Simulation summary

Calculations on the (015) surface of Th2CuAl (Amm2) with DFT (r2SCAN) yield a surface energy per unit area of 1.23 J/m^2.
Calculations on KBi7Cu7RuO8Se8 (Pm) with hybrid DFT (HSE06) yield a computed bandgap energy of 0.78 eV.
Calculations on ScHf4TaO12 (Cmm2) with hybrid DFT (HSE06) yield a ΔEf of -3.50 eV/atom.
With DFT (r2SCAN), we obtain for CsRb3InHf2ZrSbO12 (P3m1) an E_hull (compound itself excluded from the hull) of 47 meV per atom.
With DFT (r2SCAN), we obtain for Pd16B3 (C2/c) a density of 10.91 g/cm3, an E_hull (compound itself excluded from the hull) of 0 meV per atom, a cohesive energy (E_coh) of 4.65 eV/atom and a DOS(EF) of 0.33 per eV per atom.
With DFT (r2SCAN), we obtain for W35C37 (10-10) (P-6m2) a surface energy per unit area of 3.44 J/m^2.
With r²SCAN+rVV10, we obtain for HgIn4As4Se (R3m) a magnetic moment per atom of 0.00 μB/atom.
Calculations on Bi2Hf25Zr13Ge12O104 (I-4) with hybrid DFT (HSE06) yield a computed bandgap energy of 2.23 eV.
With r²SCAN+rVV10, we obtain for Li10Ca4CdSi5S20 (I222) a magnetic moment per atom of 0.00 μB/atom.
With an estimate of Ce³⁺'s light (PBEsol ΔSCF and a learned potential's force constants), we obtain for Gd8Lu4Al17Si3O45N3 (P1) (site: Gd1) a predicted Stokes shift ΔS of the Ce³⁺ activator of 0.29 eV and an estimated spectral width of each of the two luminescence bands of trivalent cerium at 300 K of 231 meV.
Calculations on AlVSiO6 (I-42d) with DFT (r2SCAN) yield a magnetic moment per atom of 0.00 μB/atom.
Calculations on RbSnBr2Cl (Pnma) with hybrid DFT (HSE06) yield a computed bandgap energy of 1.78 eV.
Calculations on Ga3SbAs2 (Cmc21) with DFT (r2SCAN) yield a volume of 24.7 A^3/atom.
Calculations on Mn2Fe2BAs2 (I4/m) with DFT (r2SCAN) yield an average surface energy of the equilibrium crystal shape of 0.89 J/m^2, a surface area fraction of the dominant form on the equilibrium crystal shape of 67 %, an equilibrium crystal shape (ECS) flatness of 1, a Wulff shape elongation of 1.53, a sphericity of the equilibrium crystal shape of 0.84 and a formation energy of a 5-nanometer particle of -0.121 eV/atom.
With r²SCAN+rVV10, we obtain for Cd30SnSe16S16 (Cm) a shear modulus of elasticity of 15 GPa and a Young's modulus E of 41 GPa.
With DFT (r2SCAN), we obtain for Ti3MoAl2 (P-3m1) a shear modulus of elasticity of 76 GPa and a Young's modulus E of 193 GPa.